Calculated properties

monoclinic Ga2STe2 (C2/m), shear strain of +1.2% between the [001] and [010] directions | r²SCAN+D3(BJ) | mean distance to the nearest neighbour: 2.388 Å | shortest distance from Te to its first shell of neighbours: 2.662 Å | longest distance from Te to its first shell of neighbours: 2.694 Å
Ga3Al5N8 (P1), P1 order with 50% unlike pairs | PBEsol | volume: 10.8 Å³/atom
InGa2 (I4/mmm) | WC | energy of formation: 0.02 eV/atom
monoclinic NbWMoSe6 (Cm), pressure: 1 GPa | r²SCAN+D3(BJ) | density of states within about 0.2 eV of the Fermi level: 0.388 states/eV per atom
trigonal Sn2As2Te5 (P3m1), 21% unlike-species pairs, P3m1 ordering | HSE06 | calculated band gap: 0.00 eV
cubic AgInSn (F-43m) | LAK | volume: 27.1 Å³/atom
cubic NbIrCoCu (F-43m) | MACE-MPA-0 (machine-learned potential) | energy of formation: -0.16 eV/atom
tetragonal BaSrZrS4 (I4mm) | r2SCAN | energy of formation: -2.17 eV/atom
monoclinic CdHgZn2Te4 (Pm) | r2SCAN | mean electron mass: 0.08 m_e
alpha-CF4, pressure: 4 GPa | PET-OMAD-S+D3(BJ) (machine-learned potential) | volume: 10.4 Å³/atom; vs experimental value: CF4 (C2/c) at ambient pressure: volume 13.28 Å³/atom (diffraction)
V6W (R-3) | PET-OMAD-S (machine-learned potential) | lowest optical phonon at the zone centre (negative if imaginary): 118.7 cm⁻¹
tetragonal Hf5Zn (P4/mmm) | PBEsol | volume: 20.2 Å³/atom